PBEsol gives Mg1 O5 Si1 Zr1 in Cc a volume per atom of 12 A^3/atom.
SOGGA gives Ba6 Ca3 Mg1 Sr2 in Imm2 a volume per atom of 48 A^3/atom.
MACE-MPA-0 (machine-learned potential) predicts that Cu1 Ga1 Pd1 Ti1 in F$\bar{4}$3m has a volume per atom of 15 A^3/atom.
PBEsol gives P1 Se1 Ta1 in Immm a volume per atom of 17 A^3/atom.
GFN1-xTB (tight binding) gives As6 Ga7 P1 in R3m a volume per atom of 24 A^3/atom.
PBEsol predicts that Mo1 O8 Si1 Y2 in I$\bar{4}$ has a volume per atom of 11 A^3/atom.
PET-OMat-S (machine-learned potential) gives W in Pm-3n (-1.5% biaxial strain in the (001) plane) a volume per atom of 16 A^3/atom. As measured, unstrained W (Pm-3n) has a volume of 16.42 Å³/atom (diffraction).
r2SCAN predicts that B6 Hf1 Ti2 in P6/mmm has a volume per atom of 9 A^3/atom.
HSE06+D3 gives PtSe2O8 in C2/m a volume per atom of 15 A^3/atom.
r2SCAN+rVV10 predicts that Pb5 Sr1 Te6 in C2/m (+3% biaxial strain in the (010) plane) has a volume per atom of 36 A^3/atom.
PBEsol predicts that Bi2 In3 Si2 in C2/m has a volume per atom of 26 A^3/atom.
HSE06 gives Hf1 Nb4 in C2/m a volume per atom of 19 A^3/atom.
PBEsol predicts that B4 Mo3 in Immm has a volume per atom of 9 A^3/atom.
r2SCAN predicts that Ir1 Sb1 Ti6 in Pm$\bar{3}$ has a volume per atom of 17 A^3/atom.
r2SCAN predicts that FeSi in P63/mmc has a volume per atom of 16 A^3/atom.
SevenNet-0 (machine-learned potential) predicts that Mg4InGaSb2N8 in Pm has a volume per atom of 14 A^3/atom.
r2SCAN+D4 gives w-BN in P63mc a volume per atom of 6 A^3/atom. In the lab, BN (F-43m) shows a volume of 5.91 Å³/atom (diffraction).
PBEsol gives C2 In1 Sb1 V4 in P$\bar{6}$m2 a volume per atom of 13 A^3/atom.
HSE12s+SOC predicts that Ge4 Mo1 Ta1 Ti6 in C2/m has a volume per atom of 16 A^3/atom.
HSE06 gives Al1 Cu1 Rh2 in P4mm a volume per atom of 13 A^3/atom.
MACE-MPA-0 (machine-learned potential) gives Y2PdZnO6 in R-3 a volume per atom of 12 A^3/atom.
PBEsol gives Cd1 F6 Tl2 Zn1 in P4/mmm a volume per atom of 16 A^3/atom.
r2SCAN+rVV10 predicts that Mo2 Nb1 Re1 Se8 in Pmm2 (+3% biaxial strain in the (010) plane) has a volume per atom of 22 A^3/atom.
LDA predicts that CdAgCu in I4mm has a volume per atom of 15 A^3/atom.
LDA gives Ga3NAs2 in P3m1 a volume per atom of 18 A^3/atom.
SOGGA11 gives Cd2 S3 Sr1 in Immm a volume per atom of 23 A^3/atom.
LDA gives Bi1 Ca1 N1 in Pmmn a volume per atom of 20 A^3/atom.
HSE06 predicts that Ag1 Hf1 In1 Pd1 in F$\bar{4}$3m has a volume per atom of 18 A^3/atom.
HSE06 gives Bi1 Mg2 Rb2 Sb1 in P4mm a volume per atom of 35 A^3/atom.
MS0 predicts that Al1 Ga1 P1 Sb1 in P$\bar{4}$m2 (at 3 GPa) has a volume per atom of 24 A^3/atom.
r2SCAN predicts that C1 Hf2 N1 Nb2 in Cmmm has a volume per atom of 15 A^3/atom.
PBEsol predicts that Ag1 Pd3 Pt1 Sr1 in R3m has a volume per atom of 18 A^3/atom.